Computed values

| Compound | Symmetry | Case | measured | Theory | Remark | Top optical phonon [cm⁻¹] |
|---|---|---|---|---|---|---|
| ZnO | F-43m | -1.2% uniaxial strain along [001] | unstrained ZnO (P63mc): highest zone-centre phonon 551.7 cm⁻¹ (single crystal, 10 K, inelastic neutron scattering) | r2SCAN | without LO-TO splitting | 395 |
| Ga2SSi | I-42d | - | - | r2SCAN | without LO-TO splitting | 412 |
| Cd2CuInSe4 | Cm | +1% biaxial strain in the (010) plane | - | SevenNet-0 (machine-learned potential) | without LO-TO splitting | 182 |
| Ba2Mn4PbGe3 | Amm2 | - | - | r2SCAN | doubtful: it relaxed to a cell whose proportions differ from the given one's by over 8%; without LO-TO splitting | 223 |